Calculated properties

Within PET-OMat-S (machine-learned potential), LiBiS2 (Amm2, #38) (remark: without LO-TO splitting) is found to have an ω_max(Γ) of 363 cm⁻¹.

Within MACE-MPA-0 (machine-learned potential), LiCa2InO4 (P4/mmm, #123) (remark: without LO-TO splitting) is found to have an ω_max(Γ) of 689 cm⁻¹.

Within LAK, rock salt HfC (Fm-3m, #225) (remark: without LO-TO splitting) is found to have an ω_max(Γ) of 398 cm⁻¹.

Within PET-OMat-S (machine-learned potential), Fe4Ni (C2/m, #12) (remark: without LO-TO splitting) is found to have an ω_max(Γ) of 296 cm⁻¹.

Within GGA-PBE, HfSiO4 (F-43m, #216) (in the TiSiO4 lattice) (remark: without LO-TO splitting) is found to have an ω_max(Γ) of 1233 cm⁻¹. Experiment gives unstrained HfSiO4 (I41/amd) a highest zone-centre phonon of 1018 cm⁻¹ (Raman spectroscopy).

Within GGA-PBE, In2Al3SbAs4 (Cm) (remark: without LO-TO splitting) is found to have an ω_max(Γ) of 341 cm⁻¹.

Within GGA-PBEsol, ordered ZnTe0.25Se0.75 (P-43m, #215) (remark: without LO-TO splitting) is found to have an ω_max(Γ) of 205 cm⁻¹.

SnGeSeTe (Pmm2, #25) (under biaxial strain of -0.75% in the (001) plane) was studied in GGA-PBEsol (remark: without LO-TO splitting), where its ω_max(Γ) equals 161 cm⁻¹.

Within GFN1-xTB (tight binding), GaAl2As3 (I-4m2, #119) (uniaxial [001] strain of +1%) (remark: without LO-TO splitting) is found to have an ω_max(Γ) of 353 cm⁻¹.

InSnTe2 (P4/mmm) (-0.5% biaxial strain in the (001) plane) was studied in MACE-MPA-0 (machine-learned potential) (remark: without LO-TO splitting), where its ω_max(Γ) equals 80 cm⁻¹.

Within MACE-MPA-0 (machine-learned potential), Ge2InTaO6 (P4/mmm, #123) (remark: without LO-TO splitting) is found to have an ω_max(Γ) of 773 cm⁻¹.

hcp Mg (at 8 GPa) was studied in r²SCAN (remark: without LO-TO splitting), where its ω_max(Γ) equals 334 cm⁻¹. As measured, Mg (hcp, P63/mmc) at ambient pressure has a highest zone-centre phonon of 7.23 THz, or 241 cm⁻¹ (290 K, Γ3+ mode, from force-constant fit to measured phonon data).